{"formula": "NNb", "sg": "P63mc", "xc": "PW91", "density of states within about 0.2 eV of the Fermi level [states/eV per atom]": 0.303, "mean Fermi velocity [10⁵ m/s]": 3.229}
{"formula": "AgAu2Cl8Li", "sg": "P-1", "xc": "PBE+D3(BJ)", "volume [Å³/atom]": 23.3}
{"formula": "AlNbO8TaY", "sg": "P2", "case": "uniaxially strained by +2% along [010]", "xc": "SevenNet-0 (machine-learned potential)", "volume [Å³/atom]": 12.0}
{"formula": "Mg5Zn", "sg": "P2/m", "xc": "LAK", "remark": "doubtful", "density of states within about 0.4 eV of the Fermi level [states/eV per atom]": 0.302}
{"formula": "rocksalt NTi", "xc": "AM05", "density of states within about 0.2 eV of the Fermi level [states/eV per atom]": 0.398, "mean Fermi velocity [10⁵ m/s]": 7.426}
{"formula": "BiScO3", "sg": "P3m1", "observed": "BiScO3 (C2): volume 13.73 Å³/atom (diffraction)", "xc": "DFT (PBE)", "volume [Å³/atom]": 13.8}
{"formula": "Br4CdZn", "case": "two-dimensional crystal, lattice parameters set to CdZnCl4 values", "xc": "hybrid DFT (HSE06)", "calculated band gap [eV]": 4.63}
{"formula": "BaSiCS", "case": "sheet, on the lattice of PbSiCS", "xc": "DFT (PBEsol)", "remark": "doubtful", "electron affinity [eV]": 4.57}
{"formula": "L12 Ir3Zr", "sg": "Pm-3m", "xc": "DFT (PBEsol)", "remark": "without LO-TO splitting", "highest zone-center phonon [cm-1]": 213}
{"formula": "Al2CaSi2", "sg": "P-3m1", "xc": "DFT-LDA", "density of states within about 0.2 eV of the Fermi level [states/eV per atom]": 0.147}
{"formula": "Al2O3", "sg": "R-3", "xc": "rigid-ion Morse (force field)", "energy relative to the Pna21 structure [meV/atom]": 95.23}
{"formula": "AlGa3N4", "sg": "P3m1", "xc": "DFT-LDA", "hole mass (harmonic mean over directions) [m_e]": 0.532}
{"formula": "ISSb", "sg": "Pnma", "case": "under biaxial strain of +1% in the (001) plane", "observed": "unstrained ISSb (Pnma): volume 29.49 Å³/atom (diffraction)", "xc": "PBE+D3(BJ)", "volume [Å³/atom]": 29.1}
{"formula": "MoS4V", "sg": "P-6m2", "xc": "rev-vdW-DF2", "density of states within about 0.2 eV of the Fermi level [states/eV per atom]": 0.344, "spin polarisation near the Fermi level [%]": -32.91, "largest spin moment on one atom [μB]": 0.648}
{"formula": "AlGaS3", "sg": "Cm", "xc": "AM05", "volume [Å³/atom]": 19.0}
{"formula": "Co3GeNiSi3", "sg": "R3", "case": "under biaxial strain of +2% in the (0001) plane, other dimensions fixed", "xc": "PET-OMat-S (machine-learned potential)", "energy relative to the unstrained cell [meV/atom]": 11.75, "mean in-plane stress, positive in tension [GPa]": 7.812}
{"formula": "Cd2S2SeZn", "sg": "P3m1", "xc": "PET-OMAD-S (machine-learned potential)", "remark": "without LO-TO splitting", "highest zone-center phonon [cm-1]": 316}
{"formula": "As2Cl2CrV", "sg": "P-6m2", "case": "uniaxially strained by -0.5% along [11-20]", "xc": "rev-vdW-DF2", "remark": "doubtful", "lattice constant c [Å]": 26.54, "density [g/cm³]": 5.016, "mean distance to the nearest neighbour [Å]": 2.425, "shortest distance from Cl to its first shell of neighbours [Å]": 2.305, "longest distance from Cl to its first shell of neighbours [Å]": 2.395, "mean transverse strain [%]": 0.160}
{"formula": "GeSi3Ti3Zr", "sg": "Pm", "xc": "PET-OMat-S (machine-learned potential)", "volume [Å³/atom]": 16.0}
{"formula": "Ge5Si2Sn", "sg": "R3m", "case": "under biaxial strain of -0.75% in the (0001) plane", "xc": "DFT (PBE)", "lattice constant a [Å]": 4.062, "lattice constant c [Å]": 40.40, "density [g/cm³]": 4.643, "mean distance to the nearest neighbour [Å]": 2.476, "shortest distance from Sn to its first shell of neighbours [Å]": 2.579, "longest distance from Sn to its first shell of neighbours [Å]": 2.618}
{"formula": "CdInAlO4", "sg": "Imma", "xc": "DFT (PBE)", "remark": "doubtful", "hole mass (harmonic mean over directions) [m_e]": 1.419}
{"formula": "zinc-blende BP", "sg": "F-43m", "observed": "band gap 2.0 eV (298 K)", "xc": "PBE+D3(BJ)", "calculated band gap [eV]": 1.21}
{"formula": "CdI2", "case": "sheet, +2% biaxial strain in its plane", "xc": "DFT-LDA", "hole mass (harmonic mean over directions) [m_e]": 0.636, "energy relative to the unstrained cell [meV/atom]": 4.901, "mean in-plane stress, positive in tension [N/m]": 0.742}
{"formula": "S2SnZn", "sg": "P4/nmm", "case": "2 GPa", "xc": "rVV10", "volume [Å³/atom]": 23.1}